First-principles data

When Sc5Ni2Bi (space group I4/mcm, #140) is calculated with r²SCAN, the total magnetic moment per atom is 0.14 μB per atom. When Zr5Co2Rh (space group I4/mcm, #140) is calculated with r²SCAN, the average Bader volume of Zr is 16.1 Å3, the average Bader volume of Co is 19.2 Å3 and the average Bader volume of Rh is 28.1 Å3. When La3YTi4O14 (space group R-3m, #166) is calculated with HSE06, the theoretical VBM–CBM gap is 4.48 eV. We ran r²SCAN on Rh2Pd4Pt5 (space group C2/m, #12) and found that its Rh spin moment magnitude (with SOC) is 1.15 μ_B, its Pd spin moment magnitude (with SOC) is 0.33 μ_B and its total spin moment M_spin with spin–orbit coupling (SOC) is 5.35 μB per formula unit. We ran r²SCAN on Zr5RuRh4 (space group P4/mmm, #123) and found that its λ at the reflectance dip is 490 nm and its reflectivity at the bottom of the spectral dip is 36 %. We ran r²SCAN on ZrNi4P2 (space group P42/mnm, #136) and found that its n(Zr 4d) per atom summed over filled states is 3.3, its EF-referenced center of mass of the occupied Zr 4d partial DOS is -3.18 eV, its n(Ni 3d) per atom summed over filled states is 8.8, its EF-referenced center of mass of the occupied Ni 3d partial DOS is -2.30 eV, its n(P 3p) per atom summed over filled states is 3.8 and its EF-referenced center of mass of the occupied P 3p partial DOS is -5.47 eV. When YCoGe (space group P4/nmm, #129) is calculated with r²SCAN, the cell volume per atom is 18.6 Å3/atom. When V2CrSi (space group Ama2, #40) is calculated with r²SCAN, the average Bader volume of V is 10.4 Å3, the average Bader volume of Cr is 11.9 Å3 and the average Bader volume of Si is 16.2 Å3. When LaMg2Zn (space group Cmcm, #63) is calculated with r²SCAN, the lanthanum electric field gradient (Vzz) is 7.68 ×10²¹ V/m², the EFG asymmetry parameter η at the La site is 0.93, the abs(CQ) for La is 38.3 MHz, the La NQR frequency ν_NQR (highest line) is 7.44 MHz, the magnesium electric field gradient (Vzz) is 0.63 ×10²¹ V/m² and the EFG asymmetry parameter η at the Mg site is 0.49. When ScTi2Te4 (space group C2/m) is calculated with HSE06, the theoretical lowest direct bandgap is 0.69 eV. We ran r²SCAN on Hf4C2BiS (space group P-6m2) and found that its Hf 5d partial density of states at the Fermi level per eV per Hf atom is 0.40, its C 2p partial density of states at the Fermi level per eV per C atom is 0.047, its Bi 6s partial density of states at the Fermi level per eV per Bi atom is 0.021, its Bi 6p partial density of states at the Fermi level per eV per Bi atom is 0.41 and its S 3p partial density of states at the Fermi level per eV per S atom is 0.028. When Co4CuGa11 (space group P2/m, #10) is calculated with r²SCAN, the copper electric field gradient (Vzz) is -8.43 ×10²¹ V/m², the EFG asymmetry parameter η at the Cu site is 0.07, the abs(CQ) for Cu is 44.9 MHz and the Cu NQR frequency ν_NQR (highest line) is 22.4 MHz. When Rb2TbTmTe4 (space group P2/m, #10) is calculated with r2SCAN+rVV10, the cell volume per atom is 36.3 Å3/atom. We ran r²SCAN on Ga2Te5 (space group I4/m, #87) and found that its r2SCAN band gap without spin-orbit coupling is 1.20 eV. Experimentally, Ga2Te5 (I4/m) has a smallest direct gap of 1.36 eV (film, optical absorption corrected for scattering). We ran r²SCAN on YMg2Cu2 (space group I4/mmm, #139) and found that its DOS(EF) is 0.58 per eV per atom. We ran r2SCAN+rVV10 on C5H18B9N (space group P-1, #2) and found that its cell volume per atom is 8.6 Å3/atom. Experiment gives C5H18B9N (P-1) a volume of 9.06 Å³/atom (160 K, diffraction).